Na₂HoErS₄ in P2/m by r2SCAN => volume 22.2 Å³/atom
CsAgPaS₃ in Cmcm by r²SCAN+rVV10 => volume 27.7 Å³/atom
rock salt TmBi by r²SCAN+rVV10 => volume 29.7 Å³/atom
Mo2Pt9Cu in P4/mmm by r2SCAN => volume 15.0 Å³/atom
C₂H₂₄Co₂N₂₂O₈ in P1̄ by r²SCAN+rVV10 => volume 8.4 Å³/atom [experiment: volume = 8.67 Å³/atom (133 K, diffraction)]
Cs₂VW₃O₁₂ in R3̄m by r²SCAN+U => volume 14.9 Å³/atom
La6Si2Te3Se in C2/m by r²SCAN+rVV10 => volume 31.8 Å³/atom
Tm₃Rh₄Ge₁₃ in Pm3̄n by r2SCAN => volume 17.7 Å³/atom
Co2PuBr8 in C2/m by r²SCAN+U+rVV10 => volume 31.1 Å³/atom
Rb₂EuBr₄ in Pbam by r²SCAN+rVV10 => volume 37.9 Å³/atom
Ti6CO2N3 in C2/m by r2SCAN => volume 9.7 Å³/atom
Sr₃Ir₂Zn₄ in C2/m by r2SCAN => volume 23.4 Å³/atom
YCm₄N₅ in I4/m by r2SCAN => volume 15.7 Å³/atom
PrRuSi₂ in P2₁/m by r2SCAN => volume 18.7 Å³/atom [experiment: volume = 18.32 Å³/atom (diffraction)]
RbTlCeF6 in P42nm by r2SCAN => volume 23.1 Å³/atom
LiCrUS4 in Imma by r2SCAN => volume 21.6 Å³/atom
TaGaAs in P4/nmm by r2SCAN => volume 16.9 Å³/atom
La₃BiPO in P2₁/m by r²SCAN+rVV10 => volume 29.7 Å³/atom
C₁₀H₉NO₃S in P1̄ by r²SCAN+rVV10 => volume 10.0 Å³/atom [experiment: volume = 10.81 Å³/atom (296 K, diffraction)]
Ba₂Cu₂FeF₁₂ in P1̄ by r²SCAN+U => volume 13.3 Å³/atom
Cs2NpCl4F2 in I4/mmm by r²SCAN+U => volume 32.1 Å³/atom
Sr₅LaAg₆ in Immm by r2SCAN => volume 29.2 Å³/atom
LaCeAg₂O₂Se₂ in P4mm by r2SCAN => volume 19.9 Å³/atom
Sc₂CoRh in P4/mmm by r2SCAN => volume 16.1 Å³/atom
YScNi₂ in Fm3̄m by r2SCAN => volume 17.4 Å³/atom
Tl₂CdCoF₆ in R3̄m by r²SCAN+U => volume 15.5 Å³/atom
H₆Si₂O in P2₁2₁2₁ by r²SCAN+rVV10 => volume 11.8 Å³/atom [experiment: volume = 13.08 Å³/atom (diffraction)]
Cu₂FeV₃(PO₄)₆ in P1 by r²SCAN+U => volume 11.9 Å³/atom
NaRa₃PdO₆ in R3̄c by r2SCAN => volume 17.0 Å³/atom
Mg2Co3Sn in R-3m by r2SCAN => volume 15.5 Å³/atom
CsHgTe in Immm by r²SCAN+rVV10 => volume 39.9 Å³/atom
Y2Fe3Al in R-3m by r2SCAN => volume 17.5 Å³/atom